Calculated properties

- RhBi (Pnma, #62): r2SCAN meta-GGA E_f -0.19 eV atom⁻¹
- YInSe₂ (R3̄m, #166): r2SCAN+rVV10 magnetic moment per atom 0.00 μB per atom
- LaMnSi2 (Cmcm): r2SCAN meta-GGA bulk modulus B 85 GPa
- BaAg₂Ge₂ (I4/mmm, #139): r2SCAN meta-GGA bulk modulus B 64 GPa
- AgIn₂S₃I (Cm, #8): r2SCAN+rVV10 E_f -0.59 eV atom⁻¹
- SrAg2Ge2 (I4/mmm): r2SCAN meta-GGA bulk modulus B 69 GPa
- vacancy-ordered double perovskite rubidium hexabromotitanate(IV): HSE06 hybrid DFT calculated lowest direct bandgap 2.63 eV
- Sr2SbCl (R-3m): r2SCAN+rVV10 bulk modulus B 26 GPa
- vacancy-ordered double perovskite cesium hafnium chloride: r2SCAN+rVV10 cell volume per atom 30.3 Å³/atom
- SrCu₂Ge₂ (I4/mmm, #139): r2SCAN meta-GGA magnetic moment per atom 0.00 μB per atom
- ScInSe₂ (R3̄m, #166): r2SCAN+rVV10 calculated lowest direct bandgap 0.87 eV
- BaCu2Sn2 (I4/mmm): r2SCAN meta-GGA ρ 6.96 g/cm3, energy relative to competing phases 56 meV atom⁻¹, crystal binding energy relative to isolated atoms 3.63 eV atom⁻¹, density of states at the Fermi level 0.37 per eV per atom
- vacancy-ordered double perovskite potassium hexachlorotitanate: r2SCAN+rVV10 shear elastic modulus 11 GPa, elastic modulus 27 GPa
- Ag2MgI4 (I-42m): r2SCAN meta-GGA cell volume per atom 38.1 Å³/atom
- vacancy-ordered double perovskite Cs2ZrBr6 (Fm-3m): r2SCAN+rVV10 ρ 4.43 g/cm3, energy relative to competing phases -99 meV atom⁻¹, crystal binding energy relative to isolated atoms 3.75 eV atom⁻¹
- wurtzite-derived Mg₂PN₃: DD-r2SCANH calculated bandgap 6.16 eV; vs observed: band gap 5.0 eV (powder, diffuse reflectance)
- BaCu₂Ge₂ (I4/mmm, #139): r2SCAN meta-GGA bulk modulus B 67 GPa
- KBiSe2 (R-3m): r2SCAN+rVV10 magnetic moment per atom 0.00 μB per atom
- Ba₂PCl (R3̄m, #166): r2SCAN+rVV10 magnetic moment per atom 0.00 μB per atom
- Mg₂VN₃ (Cmc2₁, #36): r2SCAN meta-GGA electronic dielectric permittivity εel (r2SCAN meta-GGA) 5.69
- LiBiSe₂ (R3̄m, #166): r2SCAN meta-GGA magnetic moment per atom 0.00 μB per atom
- Sr2PI (R-3m): HSE06 hybrid DFT calculated bandgap 2.26 eV
- Ba₂PBr (R3̄m, #166): r2SCAN+rVV10 bulk modulus B 31 GPa
- chalcopyrite CuAlS2 (I-42d): DD-r2SCANH with spin-orbit coupling calculated bandgap 3.47 eV; vs observed: band gap 3.5 eV (chalcopyrite)